First-principles data

Compound  Space group  System  Functional  Cell volume per atom [Å^3/atom]  experimental value
hafnium titanium molybdenum nitride HfTi2Mo2N5  R-3m, rhombohedral  -  r2SCAN  10.2  -
ytterbium arsenate (YbAsO4)  I41/amd, tetragonal  under uniaxial strain of -1.5% in the [001] direction  PBEsol  12.5  unstrained YbAsO4 (I41/amd): volume 12.64 Å³/atom (293 K, diffraction)
PdGeS  Pca21, orthorhombic  +1.5% isotropic strain within the (010) plane  PET-MAD-S 1.6 (machine-learned potential)  17.7  -
intermetallic Cu5Al2  I4/mmm, tetragonal  under an applied pressure of 2.5 GPa  r2SCAN+SOC  12.0  -
intermetallic Mg3GaSn4  Pmmm, orthorhombic  -  PET-MAD-S 1.6 (machine-learned potential)  23.0  -
intermetallic MgLi8  I4/mmm, tetragonal  -  r2SCAN  20.8  -
intermetallic Mg5Zn  Amm2, orthorhombic  +3% isotropic strain within the (100) plane  PET-OMAD-S (machine-learned potential)  21.5  -
SnGeSi4N8  Pm  +0.5% uniaxial strain along [100]  GFN1-xTB (tight binding)  11.8  -